ilmenite-type nickel titanate by HSE06 (remark: not the ground state) => theoretical widest gap near the Fermi level 3.901 eV, theoretical gap between filled and empty levels 3.901 eV, largest spin moment on one atom 1.711 μB; vs expt.: ordered moment = 2.2 μB (trigonal, for Ni, 4.2 K)
yttrium niobate in P2/c, (001) slab, 10.5 Å slab by PBEsol => surface energy 1.02 J/m²
GeLaPt in I4₁md by PBEsol => lattice constant a 4.245 Å, lattice constant c 14.92 Å, density 10.04 g/cm³, mean distance to the nearest neighbour 2.721 Å, shortest distance between two atoms 2.465 Å; vs expt.: a = 4.266, c = 14.965 Å (tetragonal LaPtSi-type, ordered ternary variant of alpha-ThSi2, 300 K, powder XRD)
FeSi-type osmium monosilicide, neutral Si_Os center, simulation box of 32 atoms by PBEsol (remark: doubtful: the moment doesn't fit the electron count, so bands are partly filled on this k-mesh) => net spin moment of the cell 0.763 μB, largest spin moment on one atom 0.057 μB